Calculated properties

Ti5Se4 [I4/m], Ir substituting for Ti (12-fold site), 1 in 15
functional: r2SCAN
DOS near E_F (about ±0.4 eV): 0.740 states/eV per atom

Pt2AuSn4 [R-3m]
functional: PBEsol
remark: without LO-TO splitting
highest Γ-point phonon frequency: 171 1/cm

TaPt2 [I4/mmm]
functional: PET-MAD-S 1.6 (machine-learned potential)
mean atomic volume: 16.2 Å3/atom
lab value: TaPt2 (Cmcm): volume = 15.90 Å³/atom (diffraction)

Y2SnN [R-3m], neutral vacant nitrogen site (Va_N), calculated in a cell of 28 atoms
functional: PBEsol
DOS near E_F (about ±0.4 eV): 0.408 states/eV per atom

(10-10) HfNiAuAl surface [P-3m1], film thickness 3.7 Å
functional: HSE06
DOS near E_F (about ±0.2 eV): 0.523 states/eV per atom

CdSiPAs [I212121]
functional: PBEsol
bulk modulus K: 75 GPa

PtAg8 [I4/mmm]
functional: PBEsol
DOS near E_F (about ±0.4 eV): 0.262 states/eV per atom

Na2Te3Mo3O16 [C2], neutral vacant oxygen site (Va_O) (site 3 of 8), calculated in a cell of 24 atoms
functional: PBEsol
remark: doubtful: the result may have an error that comes from the set-up or the analysis
largest on-site spin moment: 0.453 Bohr magnetons

HfFeGe [I4/mmm], (001) surface, 13.1 Å film
functional: PBEsol+DMFT
largest local d moment surviving at long times in the paramagnet: 1.640 Bohr magnetons
largest instantaneous d-shell magnetic moment: 2.251 Bohr magnetons

CaRuFeP2 [I-4m2], arsenic replacing phosphorus (As_P), 1 in every 10 substituted
functional: PET-OMat-S (machine-learned potential)
substitution energy: 0.81 eV

Ta5Nb3N6 [C2/m]
functional: PBEsol
remark: doubtful: the k-mesh, or the interpolation on it, may be too coarse
length of lattice vector a: 6.142 angstrom
lattice parameter b: 8.586 angstrom
c-axis length: 6.168 angstrom

La3YO6 [R-3], Ti substituting for Y (site 1 of 2), 1 in 4
functional: r²SCAN0
net spin magnetisation per cell: 1 Bohr magnetons
largest on-site spin moment: 0.727 Bohr magnetons